Band gap: calculated and measured

BiCuP2Se6 (P-31c). Experiment gives 1.2 eV (powder, 295 K, diffuse reflectance). Calculations give 1.77 eV with HSE06+D3, 1.69 eV with HSE06, 0.56 eV with PBE+D3(BJ), 0.53 eV with revPBE+D3, 1.78 eV with GLLB-SC, 0.99 eV with r2SCAN+D4 and 0.95 eV with r2SCAN+rVV10.

bixbyite-type Tl2O3. Experiment gives 1.4 eV and 1.6 eV (optical gap). Calculations give 0.00 eV with r2SCAN+rVV10, corrected for spin-orbit coupling, 0.33 eV with HSEsol, 0.00 eV with TASK, on the r2SCAN structure, 0.91 eV with PBE0, 0.00 eV with PBE, 0.26 eV with HSE06, 0.00 eV with PBEsol and 0.00 eV with RPBE.

famatinite (Cu3SbS4). Measurements give 0.74 eV (famatinite, 298 K) and 0.9 eV (tetragonal famatinite, ceramic, 300 K, diffuse reflectance). Calculations give 0.00 eV with vdW-DF2, 0.00 eV with LDA (VWN), 0.00 eV with LDA, 0.00 eV with AM05, 0.00 eV with SCAN+rVV10, 0.00 eV with PBEsol, 0.00 eV with r²SCAN and 0.00 eV with PBE.

Eu3S4 (I-43d). Measurements give 1.7 eV (optical gap, Th3P4 type, optical absorption edge). Calculations give 0.00 eV with LDA, 0.00 eV with PBE, 0.00 eV with HSE06, 0.00 eV with r2SCAN+rVV10, 0.00 eV with B3LYP, 0.00 eV with mTASK, on the r2SCAN structure, 0.00 eV with r²SCAN and 0.00 eV with PBEsol.